DFT results

When C [Fd-3m] is calculated with PW91, the cell volume per atom is 5.7 Å3/atom. Experimentally, it has a volume of 5.67 Å³/atom (diffraction).
When MgFBr [P63/mmc, No. 194] (+2.4% uniaxial deformation along [1-100]) is calculated with DFT-r2SCAN, the cell volume per atom is 23.0 Å3/atom.
When ordered SnS0.5Te0.5 [Pm, No. 6] (+1.5% (010) biaxial strain) is calculated with DFT-PBE, the cell volume per atom is 32.5 Å3/atom.
We ran MACE-MPA-0+D3(BJ) (machine-learned potential) on WMo3Se3S3Te2 [Pm, No. 6] (+3% (001) biaxial strain) and found that its cell volume per atom is 21.6 Å3/atom.
When TeMoS6 [P4/mmm, No. 123] (pressurized to 4 GPa) is calculated with PET-OMat-S (machine-learned potential), the cell volume per atom is 27.5 Å3/atom.
We ran DFT-r2SCAN on L12 LaTl3 [Pm-3m, No. 221] and found that its cell volume per atom is 28.6 Å3/atom.
When HfNb3N4 [Imm2] (+3% biaxial strain in the (100) plane) is calculated with DFT-PBE, the cell volume per atom is 11.4 Å3/atom.
We ran DFT-PBE on AgAu2N [P4/mmm, No. 123] (+1% (001) biaxial strain) and found that its cell volume per atom is 20.5 Å3/atom.
We ran DFT-PBEsol on ordered Mg0.5Hg0.5Te5 [C2/m, No. 12] (pressurized to 2 GPa) and found that its cell volume per atom is 29.6 Å3/atom.
When BaCd2CSe [P3m1] is calculated with DFT-PBE, the cell volume per atom is 24.4 Å3/atom.
When LaBiFe2O6 [R32, No. 155] (-2.4% (0001) biaxial strain) is calculated with SevenNet-0 (machine-learned potential), the cell volume per atom is 12.0 Å3/atom.
When γ-MgH2 [Pbcn, No. 60] (relaxed from the Pbcn phase) is calculated with DFT-r2SCAN, the cell volume per atom is 9.9 Å3/atom. In the lab, MgH2 (P42/mnm) shows a volume of 10.27 Å³/atom (diffraction).
When NiCrO4 [Cmcm] (+0.5% uniaxial strain along [100]) is calculated with CHGNet 0.3.0 (machine-learned potential), the cell volume per atom is 12.1 Å3/atom. In experiments on unstrained NiCrO4 (Cmcm), the volume is 11.57 Å³/atom (diffraction).
We ran MACE-MPA-0 (machine-learned potential) on Pd3AgCu2Sn2 [Pm, No. 6] (-0.8% (001) biaxial strain) and found that its cell volume per atom is 16.2 Å3/atom.
We ran MACE-MPA-0 (machine-learned potential) on Mo2CoS4 [C2/m, No. 12] (+1.5% (001) biaxial strain) and found that its cell volume per atom is 15.6 Å3/atom. Measurements on unstrained Mo2CoS4 (C2/m) find a volume of 15.82 Å³/atom (diffraction).
When Sr3HfTiO7 [I4mm] (-1.2% uniaxial strain along [100]) is calculated with PET-OMAD-S (machine-learned potential), the cell volume per atom is 13.5 Å3/atom.
We ran DFT-PBE on CuAu-ordered CuInS2 [P-4m2, No. 115] (+1% uniaxial deformation along [100]) and found that its cell volume per atom is 22.1 Å3/atom. In experiments on unstrained CuInS2 (I-42d), the volume is 21.22 Å³/atom (diffraction).
We ran MACE-MPA-0 (machine-learned potential) on Cr2MoCN2 [Amm2] (at 2 GPa) and found that its cell volume per atom is 8.7 Å3/atom.
When rock-salt LaTe (-0.75% (110) biaxial strain) is calculated with PET-OMat-S (machine-learned potential), the cell volume per atom is 33.8 Å3/atom. Experiment gives unstrained LaTe (Fm-3m) a volume of 33.22 Å³/atom (diffraction).
We ran DFT-PBE on NbZrSiO6 [P3m1, No. 156] and found that its cell volume per atom is 10.0 Å3/atom.
We ran DFT (LDA) on ordered Sn0.25Ge0.5Si0.25 [Cm, No. 8] (ordered R3m structure with 75% unlike-atom pairs) and found that its cell volume per atom is 23.8 Å3/atom.
We ran optB88-vdW on hcp Fe [P63/mmc] (+0.5% biaxial strain in the (0001) plane) and found that its cell volume per atom is 10.2 Å3/atom. When unstrained Fe (Im-3m) is measured, the volume is 11.76 Å³/atom (298 K, diffraction).
When ordered Mg0.5Zn0.5O [P-4m2, No. 115] (+1% (001) biaxial strain) is calculated with DFT (LDA), the cell volume per atom is 11.4 Å3/atom.
We ran SevenNet-0 (machine-learned potential) on Hf5Al2C3 [R-3m, No. 166] (-2.4% (0001) biaxial strain) and found that its cell volume per atom is 15.7 Å3/atom.